r²SCAN gives T′-La2CuO4 [I4/mmm, No. 139] (remark: doubtful) a density of states N(E) averaged over approximately EF ± 0.2 eV of 0.107 states/eV per atom.

BLYP predicts that TiMo [C2/m, No. 12] (+1.5% uniaxial strain along [001]) has a density of states N(E) averaged over approximately EF ± 0.2 eV of 1.327 states/eV per atom.

AM05 gives BeNiO2 [P3m1, No. 156] a density of states N(E) averaged over approximately EF ± 0.2 eV of 0.275 states/eV per atom, a mean carrier speed at the Fermi energy of 1.142 10⁵ m/s, a spin polarization around the Fermi energy of -68.87 % and a maximum spin magnetic moment on a single atom of 1.469 μB.

DFT-LDA predicts that V2W3C2N3 [Pm, No. 6] has a density of states N(E) averaged over approximately EF ± 0.2 eV of 0.198 states/eV per atom.

DFT-LDA predicts that TiTa2CN2 [P-6m2] has a density of states N(E) averaged over approximately EF ± 0.2 eV of 0.680 states/eV per atom and a maximum spin magnetic moment on a single atom of 0.000 μB.

PW91 predicts that PbSi2CGe2 [P3m1, No. 156] (remark: doubtful) has a density of states N(E) averaged over approximately EF ± 0.2 eV of 0.319 states/eV per atom.

GGA-PBEsol gives WMoCo2Al4 [Pmm2] (+1% biaxial strain in the (001) plane) (remark: not the ground state) a density of states N(E) averaged over approximately EF ± 0.2 eV of 0.853 states/eV per atom, a spin polarization around the Fermi energy of 5.38 % and a maximum spin magnetic moment on a single atom of 0.845 μB.

DFT-LDA gives Mo2CoNi2 [I4mm, No. 107] (on the lattice of Fe2CoNi2) a density of states N(E) averaged over approximately EF ± 0.2 eV of 0.950 states/eV per atom, a spin polarization around the Fermi energy of -47.50 % and a maximum spin magnetic moment on a single atom of 1.012 μB.

GGA-PBE predicts that Li2BiNbO6 [P4/m, No. 83] has a density of states N(E) averaged over approximately EF ± 0.2 eV of 0.024 states/eV per atom.

GGA-PBE predicts that NbRu [P-6m2] (on the lattice of MoRu) has a density of states N(E) averaged over approximately EF ± 0.2 eV of 1.039 states/eV per atom and a mean carrier speed at the Fermi energy of 4.636 10⁵ m/s.

r2SCAN+rVV10 predicts that Pd2Ni2SiGe3 [Pm, No. 6] (-1% biaxial strain in the (001) plane) has a density of states N(E) averaged over approximately EF ± 0.2 eV of 0.316 states/eV per atom.

r²SCAN predicts that Cs2AuAsI6 [P4/mmm, No. 123] (on the lattice of Cs2AuSbI6) (remark: doubtful) has a density of states N(E) averaged over approximately EF ± 0.2 eV of 0.282 states/eV per atom.

GGA-PBE predicts that Ba2CdGeO5 [Pmm2] has a density of states N(E) averaged over approximately EF ± 0.2 eV of 0.152 states/eV per atom.

GGA-PBEsol gives CaZrMn2Co2 [Imm2, No. 44] (-1% biaxial strain in the (001) plane) a density of states N(E) averaged over approximately EF ± 0.2 eV of 1.081 states/eV per atom, a spin polarization around the Fermi energy of -14.16 %, a maximum spin magnetic moment on a single atom of 1.953 μB, a strain energy per atom of 1.388 meV atom⁻¹ and an average of the two in-plane principal stresses (tension taken as positive) of -1.431 GPa.

GGA-PBEsol predicts that VGeSi [Fdd2, No. 43] (-0.75% uniaxial strain along [100]) has a density of states N(E) averaged over approximately EF ± 0.2 eV of 0.592 states/eV per atom, a strain energy per atom of 0.728 meV atom⁻¹ and a σ (uniaxial, tension positive) of -2.322 GPa.

GGA-PBEsol predicts that Sn2Ge5C [P3m1] has a density of states N(E) averaged over approximately EF ± 0.2 eV of 0.107 states/eV per atom.

PW91 predicts that ZnTlGe [P63mc, No. 186] has a density of states N(E) averaged over approximately EF ± 0.2 eV of 0.434 states/eV per atom.

r²SCAN gives Au2TiMoO6 [P4/mmm, No. 123] (remark: doubtful) a density of states N(E) averaged over approximately EF ± 0.2 eV of 0.196 states/eV per atom.

r²SCAN gives NaCl-type AgF (+1% biaxial strain in the (110) plane, other dimensions held) (remark: doubtful) a density of states N(E) averaged over approximately EF ± 0.2 eV of 0.086 states/eV per atom.

In the lab, unstrained FeB (Pnma) shows an ordered moment of 1.1 μB (for Fe, 4 K, magnetisation). GGA-PBEsol gives beta-FeB (-1.6% biaxial strain in the (001) plane) a density of states N(E) averaged over approximately EF ± 0.2 eV of 0.785 states/eV per atom, a spin polarization around the Fermi energy of -75.65 %, a maximum spin magnetic moment on a single atom of 1.160 μB, a strain energy per atom of 7.094 meV atom⁻¹ and an average of the two in-plane principal stresses (tension taken as positive) of -8.839 GPa.

GGA-PBE gives Cu2ZnSiO4 [P-3m1, No. 164] a density of states N(E) averaged over approximately EF ± 0.2 eV of 0.360 states/eV per atom and a maximum spin magnetic moment on a single atom of 0.000 μB.

GGA-PBEsol gives a sheet of Nb3SnSe2S6 (remark: doubtful) a density of states N(E) averaged over approximately EF ± 0.2 eV of 0.451 states/eV per atom.

WC predicts that Cu3PTe4 [I-42m] (-1% biaxial strain in the (100) plane) has a density of states N(E) averaged over approximately EF ± 0.2 eV of 0.242 states/eV per atom.

r²SCAN predicts that MoN [P63/mmc, No. 194] has a density of states N(E) averaged over approximately EF ± 0.2 eV of 0.355 states/eV per atom and an energy relative to the WC-type phase of -93.36 meV atom⁻¹.

GGA-PBEsol predicts that GdRu2Ge2 [I4/mmm, No. 139] (+0.5% biaxial strain in the (001) plane) has a density of states N(E) averaged over approximately EF ± 0.2 eV of 0.566 states/eV per atom, a spin polarization around the Fermi energy of -7.73 %, a maximum spin magnetic moment on a single atom of 6.802 μB, a strain energy per atom of 0.488 meV atom⁻¹ and an average of the two in-plane principal stresses (tension taken as positive) of 1.093 GPa.

LAK predicts that Pb2Si [Imm2, No. 44] (at 4 GPa) has a density of states N(E) averaged over approximately EF ± 0.2 eV of 0.150 states/eV per atom.

GGA-PBEsol predicts that TaAs [P63/mmc, No. 194] has a density of states N(E) averaged over approximately EF ± 0.2 eV of 0.286 states/eV per atom, a Voigt–Reuss–Hill shear modulus of 111.2 GPa, a VRH Young's modulus of 278.5 GPa and a ΔE relative to I41md of 80.10 meV atom⁻¹.

DFT-LDA predicts that Au2PdIn [P3m1, No. 156] has a density of states N(E) averaged over approximately EF ± 0.2 eV of 0.363 states/eV per atom.

DFT-LDA predicts that ThCu2H2 [P6/mmm, No. 191] has a density of states N(E) averaged over approximately EF ± 0.2 eV of 0.496 states/eV per atom.

BLYP predicts that TiVO4 [R-3m, No. 166] (on the lattice of TiZrO4) has a density of states N(E) averaged over approximately EF ± 0.2 eV of 0.593 states/eV per atom, a spin polarization around the Fermi energy of 99.95 % and a maximum spin magnetic moment on a single atom of 1.099 μB.

LDA (VWN) predicts that Zr3TiN4 [P4/mmm, No. 123] has a density of states N(E) averaged over approximately EF ± 0.2 eV of 0.380 states/eV per atom.

PBE+rVV10L gives L12 Pt3Ga [Pm-3m] a density of states N(E) averaged over approximately EF ± 0.2 eV of 0.667 states/eV per atom and a mean carrier speed at the Fermi energy of 3.418 10⁵ m/s.